r2SCAN+rVV10 gives rhombohedral Au3TaS4 in R3 a ΔEf of -0.36 eV per atom.

r2SCAN predicts that Zr2Pt3Al in R-3m has a net spin moment of 0.18 μB/atom.

r2SCAN+U+rVV10 gives trigonal Mn3Cl5 in P-3m1 a net spin moment of 0.00 μB/atom.

r2SCAN+D4 predicts that rhombohedral Si(NH3)H4 in R3m has a theoretical minimum direct band gap of 5.39 eV.

PBE force theorem, Monte Carlo predicts that Co3V3O8 in R-3m (transition: Curie) has a force-theorem Curie point of 561 K.

PBE predicts that rhombohedral NiCoO2 in R-3m has a net spin moment of 0.00 μB/atom.

r2SCAN predicts that UO3 in Fm-3m has a V/N of 9.7 Å³/atom. In the lab, UO3 (Pm-3m) shows a volume of 17.82 Å³/atom (diffraction).

r2SCAN gives C14 LuRu2 a maximum magnetic moment on an individual atom of 0.12 μ_B, a net magnetization of 0.05 T, a spin polarization ratio at the Fermi energy (absolute value) of 11 % and an energy of the lowest non-ferromagnetic order relative to the ferromagnetic state of 1 meV per magnetic atom.